Computed values

Task: estimate the r2SCAN result for ThCa2Na2O5 in C2/m, No. 12.
Answer: εs 14

Q: What does PBE give for Si4H in P2/m, No. 10?
A: The heat of formation is 0.0 eV per atom.

Task: estimate the r2SCAN result for GaZnBa in P63/mmc, No. 194.
Answer: calculated VBM–CBM gap 0.0 eV

Q: What does HSE06 give for ScAu3Cl6 in R-3c, No. 167?
A: The calculated minimum direct band gap is 2.95 eV.

Task: estimate the r2SCAN result for protactinium diantimonide in P4/nmm, No. 129.
Answer: crystal density 9.59 g/cc, energy relative to the most stable decomposition products -118 meV per atom, E_coh 4.45 eV per atom and electronic DOS g(EF) 0.78 per eV per atom

Task: estimate the r2SCAN result for EuLiF3 in Pm-3m, No. 221.
Answer: heat of formation -3.7 eV per atom

Task: estimate the r2SCAN+rVV10 result for Pb2NaRbS3 in Cc, No. 9.
Answer: shear modulus 7.6 GPa and tensile modulus 19.5 GPa

Q: What does r2SCAN give for VCsSe2 in P-1, No. 2?
A: The crystal density is 4.09 g/cc, the energy relative to the most stable decomposition products is 33 meV per atom and the E_coh is 3.81 eV per atom.

Task: estimate the r2SCAN+D4 result for C2N2Cl2 in Immm, No. 71.
Answer: crystal density 1.50 g/cc

Q: What does r2SCAN give for KAgPdBr6 in R3?
A: The calculated VBM–CBM gap is 0.7 eV.

Task: estimate the r2SCAN result for GaTi2 in P63/mmc, No. 194.
Answer: average volume per atom 16 Å3/atom

Task: estimate the HSE06 result for silver(II) fluoride in Pbca, No. 61.
Answer: max. atomic moment 0.59 μ_B, magnetisation μ0M 0.00 T and lowest energy among non-FM spin configurations, referenced to FM -45 meV per magnetic atom
In experiments on AgF2 (Pbca), the ordered moment is 0.66 μB (orthorhombic, for Ag, 4.2 K).

Task: estimate the HSEsol result for vacancy-ordered double perovskite Cs2TeBr6 in Fm-3m.
Answer: heat of formation -1.2 eV per atom

Q: What does r2SCAN give for Mn2RbNTe in I4mm, No. 107?
A: The largest altermagnetic band splitting is 0.91 eV, the avg. altermagnetic splitting ΔE_avg is 0.217 eV and the stabilization energy of the best altermagnetic state over the best non-altermagnetic state is 2.2 meV per magnetic atom.

Q: What does r2SCAN+rVV10 give for Ru8K5P9 in C2/m, No. 12?
A: The average volume per atom is 21 Å3/atom.

Task: estimate the r2SCAN result for Ba2CdTl2Pb in P3m1.
Answer: crystal density 8.10 g/cc, energy relative to the most stable decomposition products 7 meV per atom, E_coh 2.57 eV per atom and electronic DOS g(EF) 0.07 per eV per atom

Task: estimate the r2SCAN+U result for Na2WTcO6 in C2/m.
Answer: crystal density 6.24 g/cc and energy relative to the most stable decomposition products 17 meV per atom

Q: What does r2SCAN give for CuLaSi in P63/mmc, No. 194?
A: The bulk modulus is 87 GPa.

Q: What does r2SCAN give for half-Heusler titanium nickel tin?
A: The crystal density is 7.27 g/cc and the E_coh is 4.78 eV per atom.
When it is measured, the density is 7.14 g/cm³ (AgAsMg type, powder, X-ray density).

Q: What does r2SCAN+U give for CoK2O3 in C2/m, No. 12?
A: The average volume per atom is 17 Å3/atom.

Q: What does PBE give for NiScC2 in P4/nmm, No. 129?
A: The crystal density is 5.13 g/cc, the energy relative to the most stable decomposition products is 44 meV per atom, the E_coh is 6.44 eV per atom and the electronic DOS g(EF) is 0.47 per eV per atom.

Q: What does r2SCAN give for GdNb2Mo2H5 in I4/mmm?
A: The heat of formation is -0.3 eV per atom.

Task: estimate the HSE06 result for bismuth telluroiodide in P42/mmc, No. 131.
Answer: calculated VBM–CBM gap 0.9 eV
In experiments on BiTeI (trigonal polar layered, P3m1), the band gap is 0.36 eV (optical spectroscopy).

Q: What does HSE06 give for Zn2CaN2 in Ibca, No. 73?
A: The calculated VBM–CBM gap is 1.2 eV.
Measurements on Zn2CaN2 (crystalline Zn2CaN2, P-3m1) find a band gap of 1.9 eV (powder, 300 K, optical absorption).